Calculated properties

Task: estimate the CHGNet 0.3.0 (machine-learned potential) result for hcp Cs.
Answer: mean atomic volume 119.2 Å³ per atom
When Cs (Im-3m) is measured, the volume is 110.45 Å³/atom (5 K, diffraction).

Task: estimate the rigid-ion Morse (force field) result for Li₂GeO₃ (Cmc2₁).
Answer: mean atomic volume 11.0 Å³ per atom
In the lab, it shows a volume of 10.66 Å³/atom (diffraction).

Task: estimate the PET-MAD-S 1.6 (machine-learned potential) result for CoNiSi4 (P4/mmm).
Answer: mean atomic volume 12.6 Å³ per atom

Task: estimate the GFN1-xTB (tight binding) result for AgCuCl₂ (P3m1).
Answer: mean atomic volume 23.7 Å³ per atom

Task: estimate the DFT-PBE result for Ta₂VC₃ (Immm).
Answer: mean atomic volume 10.6 Å³ per atom

Q: What does PET-OMat-S (machine-learned potential) give for SrCaSi (Pnma)?
A: The mean atomic volume is 30.4 Å³ per atom.
Measurements on SrCaSi (Pnma) find a volume of 30.63 Å³/atom (diffraction).

Task: estimate the PET-OMat-S (machine-learned potential) result for CuPt-ordered InGaSb2 (R3m).
Answer: mean atomic volume 33.3 Å³ per atom

Q: What does PET-OMat-S (machine-learned potential) give for SiC (C2/m)?
A: The mean atomic volume is 10.9 Å³ per atom.
In the lab, SiC (27-layer polytype, R3m) shows a volume of 10.34 Å³/atom (diffraction).

Task: estimate the DFT-PBEsol result for cotunnite-type PbF₂.
Answer: mean atomic volume 15.7 Å³ per atom
Experimentally, PbF2 (Pnma) has a volume of 15.91 Å³/atom (diffraction).

Q: What does MACE-MPA-0 (machine-learned potential) give for NbW₄ (Fmmm)?
A: The mean atomic volume is 16.4 Å³ per atom.

Q: What does PET-OMAD-S (machine-learned potential) give for ordered AlAs₀.₅Sb₀.₅ (R3m)?
A: The mean atomic volume is 25.9 Å³ per atom.

Q: What does SevenNet-0 (machine-learned potential) give for SiSn (P3m1)?
A: The mean atomic volume is 27.2 Å³ per atom.

Q: What does rVV10 give for graphite (C) (P6₃/mmc)?
A: The mean atomic volume is 8.9 Å³ per atom.
When it is measured, the volume is 8.82 Å³/atom (diffraction).

Q: What does PET-MAD-S 1.6 (machine-learned potential) give for Ca4ZnO5 (I4/m)?
A: The mean atomic volume is 13.0 Å³ per atom.

Task: estimate the MACE-MPA-0 (machine-learned potential) result for CuPt-ordered GaAs₀.₅Sb₀.₅.
Answer: mean atomic volume 26.8 Å³ per atom

Q: What does DFT-PBEsol give for AgCuS (Pnma)?
A: The mean atomic volume is 16.9 Å³ per atom.
Measurements on AgCuS (Pmc21) find a volume of 17.63 Å³/atom (120 K, diffraction).

Q: What does DFT (r2SCAN) give for In₃P₂As (I4̄m2)?
A: The mean atomic volume is 26.6 Å³ per atom.

Q: What does DFT-PBEsol give for Hf₃VO₈ (C2/m)?
A: The mean atomic volume is 11.8 Å³ per atom.

Task: estimate the PET-OMat-S (machine-learned potential) result for PtPdSi₂ (Pmc2₁).
Answer: mean atomic volume 15.2 Å³ per atom

Task: estimate the SCAN result for La₆Ag₂SiGeS₁₄ (P3).
Answer: mean atomic volume 23.1 Å³ per atom

Q: What does DFT-PBEsol give for Pd5Pt7Zn2Al2 (I-42m)?
A: The mean atomic volume is 14.4 Å³ per atom.

Task: estimate the DFT (r2SCAN) result for TiWTa2Ge4Si4 (C222).
Answer: mean atomic volume 15.0 Å³ per atom

Task: estimate the MACE-MPA-0 (machine-learned potential) result for CSi₁₁ (C2).
Answer: mean atomic volume 18.5 Å³ per atom

Task: estimate the PBE+D3(BJ) result for BaSrF2ClI (Pm).
Answer: mean atomic volume 25.3 Å³ per atom